DFT results

r²SCAN linear response run on MgVCl₄ (P2/m) finished: magnon bandwidth from linear-response theory = 97 meV, Curie-Weiss temperature from linear response = -404 K, linear-response magnon speed = 37.5 km/s
r²SCAN run on CoNi₂Be₅ (P4/mmm) finished: formation energy = -0.32 eV per atom
GGA-PBE run on PbI2 (Cmmm) finished: formation energy = -0.60 eV per atom; vs measured: PbI2 (trigonal, P-3m1): formation enthalpy = -175.5 kJ/mol (298 K)
r²SCAN+U run on Na₂CaMnCl₆ (R3̄) finished: volume = 24.9 Å³ per atom
r²SCAN+rVV10 run on Cs2AgF6 (I4/mmm), no spin finished: ρ_calc = 4.60 g/cm^3, cohesive energy = 3.16 eV per atom, DOS at EF = 1.057 per eV per atom
GGA-PBE run on Mg₂Sb₂O₅ (C2/c) finished: volume = 18.9 Å³ per atom
r²SCAN run on PbCdS₂ (Cm) finished: volume = 25.7 Å³ per atom
r²SCAN run on MoAs₃ (P2₁/m) finished: magnetic moment = 0.00 Bohr magnetons per atom
GGA-PBE run on KSnF₄ (P4/mmm) finished: ρ_calc = 4.07 g/cm^3, energy above the lowest-energy combination of other phases = 201 meV atom⁻¹, cohesive energy = 3.87 eV per atom, DOS at EF = 0.22 per eV per atom
r²SCAN+D4 run on RhO(OH) (Pmn2₁) finished: formation energy = -1.05 eV per atom
GGA-PBE run on zircon-type NdCrO₄ finished: volume = 14.7 Å³ per atom; vs measured: volume = 14.26 Å³/atom (diffraction)
r²SCAN run on NaMo₂O₄ (C2/m), element: Li finished: maximum lattice strain upon complete lithium intercalation = 6.0 %, V_avg for Li intercalation = 1.70 V, interstitial lithium storage capacity = 94 mAh/g